crystal	space group	case	lab value	functional	bulk modulus B [GPa]
CSi7	Pm	-	-	DFT-PBE	100
L12 TiPd3	-	-	-	DFT-PBE	180
O2 Sc2 Se1	I4/mmm	-	-	DFT-PBE	97
CuFePt2F12	P-1	-	-	PET-OMat-S (machine-learned potential)	28
double perovskite cesium silver indium bromide	Fm-3m	-	-	PET-OMAD-S (machine-learned potential)	27
Pd1 Ru1 Si1	P-62m	-	-	PET-OMat-S (machine-learned potential)	201
Al1 O6 Sc2 Y1	R3	-	-	MACE-MPA-0+D3(BJ) (machine-learned potential)	176
Co1 Rh1 Ru1 Ta1	Pmmm	-	-	DFT-PBEsol	289
B3 titanium carbide	-	-	TiC (NaCl structure, Fm-3m): bulk modulus = 242.2 GPa (from elastic constants)	PET-OMat-S (machine-learned potential)	159
ScIn2AlO6	R3	-	-	DFT-PBEsol	184
PtCo3GeSi3	Pm	-	-	PET-OMat-S (machine-learned potential)	175
strontium pyrotantalate (Sr2Ta2O7)	Fd-3m	-	-	MACE-MPA-0+D3(BJ) (machine-learned potential)	146
Cd1 Se2 Zn1	P3m1	-	-	DFT (r2SCAN)	56
copper aluminum oxide (CuAlO2)	R3m	-	CuAlO2 (R-3m): bulk modulus = 200 GPa (high-pressure X-ray diffraction)	MACE-MPA-0 (machine-learned potential)	112
Mo1 O9 W2	Cmmm	-	-	PET-MAD-S 1.6 (machine-learned potential)	167
Al2PAs	R3m	-	-	DFT-PBE	74
C2 V1 Zr1	P4/mmm	on the lattice of HfZrC2	-	DFT-PBE	126
Hg1 Se1 Sn1 Te1	Pmm2	-	-	PET-MAD-S 1.6 (machine-learned potential)	26
Co3 Mo1 Rh3 Ti1	P-4m2	-	-	MACE-MPA-0 (machine-learned potential)	233
Mg6Se5Te	P3m1	-	-	SevenNet-0 (machine-learned potential)	43
N2 Ti1 V1 W2	C222	-	-	PET-OMat-S (machine-learned potential)	223
B1 indium nitride	-	-	bulk modulus = 170 GPa (rocksalt)	DFT-PBE	159
hcp Zn	P63/mmc	-	bulk modulus = 69.6 GPa (polycrystal, 293 K)	DFT-PBEsol	85
GaAlBi2	P-4m2	-	-	PET-MAD-S 1.6 (machine-learned potential)	44